Calculated properties

When Hf3Si5C8 (P3m1) (in the Ti3Si5C8 lattice) is calculated with rev-vdW-DF2, the computed band gap is 0.57 eV.

We ran BEEF-vdW on Co3ScB (Pm-3m) and found that its c44 is 74.44 GPa, its largest atomic spin magnetic moment is 0.440 μ_B, its ν_VRH is 0.267, its longitudinal sound speed in the polycrystalline material is 6.839 km/s, its transverse elastic wave velocity in the polycrystal is 3.859 km/s and its Debye temperature from elastic wave velocities is 565.3 K.

When Ti3TeSe5 (P31m) is calculated with LDA (remark: doubtful: it includes the strain energy of another functional's geometry), the excess enthalpy over a mechanical mixture of P-3m1 TiTe2 and P-3m1 TiSe2 is 3.675 meV atom⁻¹.

We ran HSE06 on Hf3Si3N8 (R-3m) and found that its volume is 10.7 A^3/atom.

We ran r²SCAN on TiSrN2 (R-3m) (in the SrHfN2 lattice) and found that its mean nearest-neighbor separation is 2.334 Å and its average Ti-site bond length (6 nearest neighbors) is 2.224 Å.

When Pt4Se3S5 (Pm) is calculated with BEEF-vdW (remark: doubtful: it relaxed to a cell whose proportions differ from the given one's by over 8%), the volume is 23.0 A^3/atom.

When zircon-type VScO4 (I41/amd) is calculated with GAM, the volume is 12.2 A^3/atom. In experiments on VScO4 (I41/amd), the volume is 11.79 Å³/atom (296 K, diffraction).

We ran r2SCAN+rVV10 on MnSiO3 (R-3) (+0.8% isotropic strain within the (0001) plane) and found that its largest atomic spin magnetic moment is 4.495 μ_B.

When Cu3KO2 (P2) is calculated with GGA-PBEsol, the E_f is -0.60 eV atom⁻¹.

When CuAl2-type NiZr2 is calculated with LAK (remark: doubtful: it includes the strain energy of another functional's geometry), the E_f is -0.21 eV atom⁻¹. In the lab, NiZr2 (I4/mcm) shows a formation enthalpy of -93.5 kJ/mol, or -0.323 eV per atom (by direct synthesis calorimetry).

We ran GGA-PBEsol on Cd7S2Se2Te3 (R3m) (in the Hg7S2Se2Te3 lattice) and found that its computed band gap is 0.00 eV.

When Ga2Cd3MgCa6 (I4mm) is calculated with HSE06, the E_f is -0.32 eV atom⁻¹.

When YAP (AlYO3) is calculated with r²SCAN, the volume is 10.2 A^3/atom. When AlYO3 (P63/mmc) is measured, the volume is 12.34 Å³/atom (diffraction).

When Pb5Sb2OTe (P4/mmm) is calculated with GGA-PBEsol, the c33 is 113.9 GPa, the c44 is 9.67 GPa, the ν_VRH is 0.323, the longitudinal sound speed in the polycrystalline material is 2.963 km/s, the transverse elastic wave velocity in the polycrystal is 1.515 km/s and the Debye temperature from elastic wave velocities is 163.8 K.

When Zr3TiN (Pm-3m) is calculated with LDA, the E_f is -0.88 eV atom⁻¹.

When InTlNa2Br4 (P2/m) (uniaxial strain ε = -1.5% along [100]) is calculated with MACE-MPA-0 (machine-learned potential), the E_strain is 0.323 meV atom⁻¹ and the uniaxial stress (tension positive) is -0.205 GPa.

We ran HSE06 on Nb (Fddd) (+0.75% biaxial strain in the (010) plane) and found that its computed band gap is 0.00 eV. In the lab, unstrained Nb (phase not stated) shows a band gap of 0 eV (a metal, no gap).

When Ti2BaCaO6 (Amm2) is calculated with GGA-PBEsol, the ε_s is 41.0.

We ran GAM on NiAlP (P-6m2) (in the MgNiP lattice) and found that its near-Fermi-level density of states (DOS, window half-width ≈ 0.2 eV) is 0.429 states/eV per atom, its ⟨v_F⟩ is 7.382 10⁵ m/s and its largest atomic spin magnetic moment is 0.000 μ_B.

We ran WC+SOC on In2Ni3W (P4/mmm) (in the WNi3Mg2 lattice) and found that its near-Fermi-level density of states (DOS, window half-width ≈ 0.2 eV) is 0.652 states/eV per atom.

When ZrVB4 (Immm) is calculated with optB88-vdW, the near-Fermi-level density of states (DOS, window half-width ≈ 0.2 eV) is 0.400 states/eV per atom.

We ran r2SCAN+D3(BJ) on Ba2AuCu (P4/mmm) and found that its E_f is -0.29 eV atom⁻¹.

We ran SOGGA on GaIn5As2Sb4 (C2) (+4.5% isotropic strain within the (001) plane) and found that its volume is 32.4 A^3/atom.

When VPb2Br6 (C2/m) (on the lattice of VPb2I6) is calculated with r2SCAN+rVV10, the frequency of the lowest Γ-point optical mode (negative values denote imaginary frequencies) is 16.35 cm-1.

We ran r2SCAN+rVV10 on MnBa2O3 (Immm) and found that its net magnetic moment μ is 0.56 μB per atom.

We ran LDA on Sc2Ba2O5 (P4/mmm) and found that its computed band gap is 1.48 eV.

We ran GFN1-xTB (tight binding) on GeC (P-6m2) (-1% isotropic strain within the (0001) plane) and found that its frequency of the lowest Γ-point optical mode (negative values denote imaginary frequencies) is 93.62 cm-1.

When Sc5C3N (P63mc) (+3% shear strain between [0001] and [1-100]) is calculated with r²SCAN (remark: without LO-TO splitting), the highest-frequency Γ mode without LO–TO splitting is 700 cm-1.

We ran HSE06 on TaLaBa2Se6 (R-3) and found that its volume is 30.8 A^3/atom.

When Cu3Ti2Mg (P4/mmm) (in the MgTi2Pd3 lattice) is calculated with HSE06 (remark: doubtful; without LO-TO splitting), the highest-frequency Γ mode without LO–TO splitting is 227 cm-1.

We ran QSGW on CrVO4-type InPO4 and found that its computed band gap is 6.75 eV. Measurements on InPO4 (Cmcm) find a band gap of 4.5 eV (orthorhombic).

When PtCaGe (Imm2) (under an applied pressure of 3 GPa) is calculated with HSE06, the near-Fermi-level density of states (DOS, window half-width ≈ 0.2 eV) is 0.298 states/eV per atom.